Formula; Space group; Case; Method; Remark; Atomic volume [Å^3/atom]; expt.
wurtzite SiGe; P63mc; -; PBEsol; -; 21.2; -
Sn₃Se₄Te₂; P3̄m1; uniaxial strain ∥ [112̄0]: +0.8%; rVV10; doubtful: it relaxed to a cell whose proportions differ from the given one's by over 8%; 28.7; -
Nb₂TiC₂; Immm; -; LDA; -; 12.4; -
Mg3Sc4Rh; P4/mmm; -; PBEsol; -; 21.1; -
Al₄NbTi; F4̄3m; -; OFR2; -; 15.6; -
TaTe4; P4/mcc; -0.8% uniaxial strain along [001]; HSE06; -; 29.3; unstrained TaTe4 (P4cc): volume = 28.89 Å³/atom (diffraction)
Ac₄Se₃STe₂; Cm; uniaxial strain ∥ [010]: +0.5%; r²SCAN; -; 35.6; -
As₄SOSe₄; Cm; -; MACE-MPA-0+D3(BJ) (machine-learned potential); -; 23.5; -
Zn₂NaRbSb₂; P3̄m1; -; PET-OMat-S (machine-learned potential); -; 30.7; -
Cr₅Ta₃; P4/mmm; -; PBEsol; -; 13.6; -
MgCd₄S₄Se; R3m; ε_biax = +0.8% in the (112̄0) plane; r²SCAN; -; 25.7; -
In₄ZnAs₄S; R3m; -; r²SCAN; -; 26.9; -
InGaS2Se; Cmc21; -2.25% uniaxial strain along [010]; rVV10; -; 23.9; -
ZnCuAs; P6₃mc; ε_biax = +0.8% in the (112̄0) plane; PET-MAD-S 1.6 (machine-learned potential); -; 18.1; -
Heusler MnCo₂Sb; Fm3̄m; -; CHGNet 0.3.0 (machine-learned potential); -; 13.6; -
Cr₂AlY₆N₃; C2/m; -; HSEsol; not the ground state; 19.8; -